Simulation summary

## zinc-blende GaP (F-43m)
PET-OMat (a learned potential that was trained on PBE), at its own relaxed structure and not DFT's results
cell volume per atom: 20.9 A^3/atom
expt.: volume = 20.24 Å³/atom (diffraction)

## galenobismutite (PbBi2S4)
revPBE+D3 results
isotropic shear modulus: 29.8 GPa
polycrystalline Young's modulus E: 76.3 GPa
aggregate Poisson's ratio: 0.282
elastic stiffness constant C11: 94.1 GPa
elastic stiffness constant C12: 38.3 GPa
elastic stiffness constant C13: 36.5 GPa

## nickel sulphate (Cmcm, orthorhombic)
vdW-DF3-opt2 results
remark: in its own antiferromagnetic order
magnetic moment: 0.00 μ_B/atom

## skutterudite iridium triarsenide
HSEsol results
isotropic shear modulus: 105 GPa
polycrystalline Young's modulus E: 259 GPa
aggregate Poisson's ratio: 0.232
elastic stiffness constant C11: 313 GPa
elastic stiffness constant C12: 85.1 GPa
elastic stiffness constant C13: 85.1 GPa

## KSi2P3 (C2/c, monoclinic)
r²SCAN results
unit-cell edge length a: 10.170 angstrom
b lattice parameter: 10.169 angstrom
c-axis length: 21.150 angstrom
β: 96.91 degrees

## molybdenum(III) sulfide (P21/m, monoclinic)
HSE06+D3 results
calculated band-gap energy: 0.20 eV

## cubic cesium hexabromostannate(IV), on the r2SCAN+rVV10 structure
QSGW with the vertex results
calculated smallest direct band-gap energy E_g,dir: 3.89 eV

## rock-salt BaS (Fm-3m), on the r2SCAN+rVV10 structure
PBE0 results
calculated band-gap energy: 3.81 eV
expt.: band gap = 3.81 eV (NaCl type, single crystal, 2 K, indirect, X conduction band to Γ valence band)